Simulation summary

According to r2SCAN+SOC, Al at the Cd position (AlCd) in orthorhombic Cd2HgZnSe4 (Amm2) (substitution level 1/8) (remark: doubtful: it includes the strain energy of another functional's geometry) has a substitution energy of 0.23 eV.

According to r2SCAN+D4, a two-dimensional (2D) nanosheet of rhombohedral Bi2Te3 (R3m) (1 layer thick) has a calculated E_gap of 1.15 eV. In experiments on Bi2Te3 (R-3m), the band gap is 0.1 eV (film, 2 layers, Scanning tunnelling spectroscopy).